r2SCAN meta-GGA gives rhombohedral LaMnON (R-3m, No. 166) a formation energy of -1.91 eV/atom.
r2SCAN meta-GGA predicts that LiMgMn2S4 (Pc) has a density of 2.62 g/cm³, a cohesive energy of 3.88 eV/atom and a states at Fermi level of 0.42 per eV per atom.
HSE06 hybrid DFT predicts that rhombohedral Ba2BiNbO6 (R-3, No. 148) has a calculated least direct gap of 3.18 eV. Experiment gives Ba2BiNbO6 (double perovskite, R-3) a smallest direct gap of 3.24 eV (film, UV-vis transmission and reflection).
HSE06 hybrid DFT predicts that tetragonal RbMnCrSe2 (I-4m2, No. 119) has a volume of 25.8 Å³/atom.
DFT (PBEsol) predicts that hexagonal Sr3TcN3 (P63/m, No. 176) (remark: the magnetic order is undecided) has a largest atomic moment of 0.32 μB, a magnetisation of 0.09 T, a size of the spin polarisation at Fermi level of 41 % and a lead of parallel spins over the best other order of 0.0 meV per magnetic atom.
r2SCAN meta-GGA predicts that rhombohedral Mg5CdBi4 (R3m, No. 160) has a formation energy of -0.25 eV/atom.
HSE06 hybrid DFT predicts that rhombohedral caesium tin chloride (R3c, No. 161) has a calculated band gap of 3.43 eV. In experiments on CsSnCl3 (phase not stated), the band gap is 2.8 eV.
r2SCAN+rVV10 gives AgPbUCl6 (P-3) a net magnetic moment of 0.00 μB/atom.
r2SCANh gives tetragonal KMnTe2 (I-4m2, No. 119) a calculated band gap of 0.00 eV.
r2SCAN+rVV10 predicts that Cs8Co2S5Cl3 (Cm) (remark: the magnetic order is undecided) has a net magnetic moment of 0.00 μB/atom.
r2SCAN meta-GGA gives orthorhombic DyAuAl (Pnma, No. 62) a density of 10.40 g/cm³, an energy above competing phases of -49 meV/atom and a states at Fermi level of 0.49 per eV per atom.
DD-r2SCANH with spin-orbit coupling gives 4H-InP (P63mc) a calculated band gap of 1.51 eV. Measurements on InP (cubic (-43m), F-43m) find a band gap of 1.35 eV.
r2SCAN meta-GGA predicts that tetragonal KLiPt (P4/nmm, No. 129) has a calculated band gap of 1.02 eV.
HSEsol gives chalcopyrite CaGeN2 a calculated least direct gap of 4.17 eV, a density of 4.56 g/cm³ and an energy above competing phases of -135 meV/atom.
DFT (PBE) predicts that orthorhombic EuNiIn2 (Cmcm, No. 63) has a largest atomic moment of 6.71 μB, a magnetisation of 0.90 T, a size of the spin polarisation at Fermi level of 46 % and a lead of parallel spins over the best other order of 7 meV per magnetic atom.
r2SCAN meta-GGA predicts that rhombohedral CsV(CO3)2 (R-3, No. 148) has a density of 3.58 g/cm³ and a cohesive energy of 5.67 eV/atom.
r2SCAN+U predicts that monoclinic Ba2SrCoO4 (C2/c, No. 15) has a density of 5.71 g/cm³ and an energy above competing phases of 60 meV/atom.
r2SCAN+rVV10 gives rhombohedral Cs3Mo2Br9 (R3m, No. 160) a largest atomic moment of 2.12 μB and a magnetisation of 0.15 T.
DFT (PBE) predicts that rhombohedral Ce2ScB4 (R-3m, No. 166) has a density of 6.27 g/cm³, an energy above competing phases of 1 meV/atom, a cohesive energy of 5.99 eV/atom and a states at Fermi level of 1.10 per eV per atom.
r2SCAN meta-GGA predicts that rhombohedral La2Cu8Zn9 (R-3m, No. 166) has a calculated band gap of 0.00 eV.
DFT (PBE) predicts that orthorhombic lutetium orthotantalate (Cmcm, No. 63) has a volume of 16.2 Å³/atom. In experiments on LuTaO4 (P2/c), the volume is 11.92 Å³/atom (diffraction).
r2SCAN meta-GGA predicts that monoclinic Cs2Ag2F11 (Cm, No. 8) has a volume of 19.6 Å³/atom.
r2SCAN meta-GGA predicts that NaLu2TaO4F4 (I-42m) has a volume of 12.2 Å³/atom.
r2SCAN meta-GGA gives tetragonal SmMg3Rh4 (P4/mmm, No. 123) a formation energy of -0.51 eV/atom.